First-principles data

cubic elpasolite LaLiCs2Br6 by BLYP => energy of formation -2.1 eV per atom
monoclinic Cs2O6IBr (No. 8), (001) in-plane biaxial strain of -3%, no out-of-plane cell relaxation by PBE0@PBE => calculated smallest direct gap 4.851 eV
hexagonal BN, ε_biax = -3% in the (0001) plane by DFT (LDA) => volume 8 Å³ per atom [experiment: unstrained BN (P63/mmc): volume = 9.04 Å³/atom (diffraction)]
tetragonal ordered InAs0.5Sb0.5 (No. 99), initialized in the P4mm phase by PBEsol+D3(BJ) => calculated band gap 0.0 eV [experiment: InAs0.5Sb0.5 (alloy, zinc blende, F-43m): band gap = 0.11 eV (film, 5 K, magneto-infrared transmission)]
SnSi4Ge11 (Pm), +2% biaxial strain in the (010) plane by hybrid DFT (HSE06) => calculated smallest direct gap 0.484 eV
trigonal LiYOTe (No. 156) by DFT-PBE => calculated smallest direct gap 0.640 eV
InAlN2 (P3m1), +0.5% biaxial strain in the (0001) plane by PET-OMAD-S (machine-learned potential) => volume 13 Å³ per atom
W2SSe3 (P3m1), +1.5% uniaxial strain along [1-100] by rVV10 => energy relative to the unstrained cell 2.295 meV/atom, uniaxial stress, positive in tension 2.560 GPa
hexagonal InI (No. 194) by DFT (r2SCAN) => density 3.777 g/cm³, mean distance to the nearest neighbour 3.429 Å, lattice constant a 5.939 Å, lattice constant c 6.959 Å, shortest distance from In to another atom 3.429 Å [experiment: InI (orthorhombic, Cmcm): density = 5.31 g/cm³ (298 K)]
orthorhombic InAlAsSb (No. 25) by DFT-PBE (remark: without LO-TO splitting) => top optical phonon 317 cm⁻¹
monoclinic H2CdTiO4 (No. 6) by MACE-MPA-0 (machine-learned potential) => volume 10 Å³ per atom
trigonal Pb2TaCGe2 (No. 156) by DFT-PBEsol => energy of formation 0.9 eV per atom
Na2HgI4 (I-4) by DFT-PBEsol => hole mass (harmonic mean over directions) 0.828 m_e
TaRe (Cmmm), -0.5% uniaxial strain along [010] by DFT (r2SCAN) => density of states within about 0.2 eV of the Fermi level 0.451 states/eV per atom, mean Fermi velocity 7.556 10⁵ m/s
monoclinic Ge2ZrTiO8 (No. 3), ε_biax = -1.5% in the (001) plane by rigid-ion Morse (force field) => volume 11 Å³ per atom
CdSnPBi (R3m) by hybrid DFT (HSE06) => calculated band gap 0.3 eV